First-principles data

| Formula | Symmetry | System | measured | Method | Remark | Result |
|---|---|---|---|---|---|---|
| HfCo5NiGe6 | Cmm2 | at 5 GPa | - | r²SCAN | - | a-axis lattice constant 4.991 Å; unit cell dimension b 8.575 Å; length of lattice vector c 7.644 Å; calculated density 9.823 g/cc; avg. NN distance rNN 2.410 Å; shortest Hf–neighbor distance in the first coordination shell 2.598 Å |
| rhombohedral AlInO3 | R3c | +1% biaxial strain in the (0001) plane | - | GGA-PBE | - | a-axis lattice constant 5.251 Å; length of lattice vector c 13.43 Å; calculated density 5.899 g/cc; avg. NN distance rNN 1.962 Å; shortest In–neighbor distance in the first coordination shell 2.140 Å; longest In–X distance (X = first-shell neighbor) 2.310 Å |
| rhombohedral bismuth chromite (BiCrO3) | R32 | -3% uniaxial strain along [0001] | unstrained BiCrO3 (perovskite, C2/c): density = 8.715 g/cm³ (from unit-cell volume) | GGA-PBEsol | - | a-axis lattice constant 5.661 Å; length of lattice vector c 13.51 Å; calculated density 8.211 g/cc; avg. NN distance rNN 2.062 Å; shortest Bi–neighbor distance in the first coordination shell 2.270 Å; longest Bi–X distance (X = first-shell neighbor) 2.468 Å |
| vacancy-ordered double perovskite dicesium tin hexaiodide | - | - | a = 11.642 Å (cubic K2PtCl6 type, 300 K, powder XRD) | GGA-PBEsol | - | a-axis lattice constant 11.55 Å; calculated density 4.941 g/cc; avg. NN distance rNN 3.141 Å; shortest Sn–neighbor distance in the first coordination shell 2.871 Å; longest Sn–X distance (X = first-shell neighbor) 2.871 Å |
| orthorhombic AgNb | Pmma | - | - | r²SCAN | - | a-axis lattice constant 4.750 Å; unit cell dimension b 2.752 Å; length of lattice vector c 5.308 Å; calculated density 9.613 g/cc; avg. NN distance rNN 2.752 Å; minimum distance from Ag to any other atom 2.752 Å |
| SnPtS4 | P3m1 | - | - | r2SCAN+D3(BJ) | - | a-axis lattice constant 3.594 Å; length of lattice vector c 11.30 Å; calculated density 5.806 g/cc; avg. NN distance rNN 2.474 Å |
| monoclinic CuCo2Ru | C2/m | +3.6% uniaxial strain along [010] | - | GGA-PBEsol | not the ground state | a-axis lattice constant 8.315 Å; unit cell dimension b 2.620 Å; length of lattice vector c 4.309 Å; calculated density 10.19 g/cc; avg. NN distance rNN 2.497 Å; shortest Ru–neighbor distance in the first coordination shell 2.498 Å |
| Mo2GaC MAX phase | P63/mmc | -2.4% biaxial strain in the (0001) plane | unstrained Mo2GaC (MAX phase, P63/mmc): a = 3.01, c = 13.18 Å; unstrained Mo2GaC (P63/mmc): density = 8.79 g/cm³ (theoretical density from lattice parameters) | r²SCAN | - | a-axis lattice constant 2.987 Å; length of lattice vector c 13.44 Å; calculated density 8.748 g/cc; avg. NN distance rNN 2.271 Å; shortest Mo–neighbor distance in the first coordination shell 2.111 Å; longest Mo–X distance (X = first-shell neighbor) 2.111 Å |
| TaNb2CN2 | Immm | -1.5% biaxial strain in the (001) plane | - | GGA-PBEsol | - | a-axis lattice constant 3.071 Å; unit cell dimension b 4.332 Å; length of lattice vector c 9.470 Å; calculated density 10.72 g/cc; avg. NN distance rNN 2.162 Å; shortest Ta–neighbor distance in the first coordination shell 2.166 Å |
| triclinic WNb2TaO8 | P-1 | -1% uniaxial strain along [010] | - | r²SCAN | - | a-axis lattice constant 4.966 Å; unit cell dimension b 5.598 Å; length of lattice vector c 5.701 Å; calculated density 8.154 g/cc; avg. NN distance rNN 1.994 Å; shortest O–neighbor distance in the first coordination shell 1.961 Å |
| tetragonal tin difluoride (SnF2) | P4_12_12 | -1% biaxial strain in the (110) plane | unstrained SnF2 (monoclinic, C2/c): density = 4.85 g/cm³ | GGA-PBE | - | a-axis lattice constant 5.263 Å; length of lattice vector c 8.498 Å; calculated density 4.422 g/cc; avg. NN distance rNN 2.123 Å; shortest Sn–neighbor distance in the first coordination shell 2.123 Å; longest Sn–X distance (X = first-shell neighbor) 2.370 Å |
| tetragonal ZnK3H5 | I4/mcm | -1.5% biaxial strain in the (001) plane | unstrained ZnK3H5 (I4/mcm): a = 7.582, c = 11.167 Å (diffraction) | GGA-PBEsol | - | a-axis lattice constant 7.237 Å; length of lattice vector c 11.10 Å; calculated density 2.145 g/cc; avg. NN distance rNN 2.109 Å; shortest H–neighbor distance in the first coordination shell 1.642 Å; longest H–X distance (X = first-shell neighbor) 2.774 Å |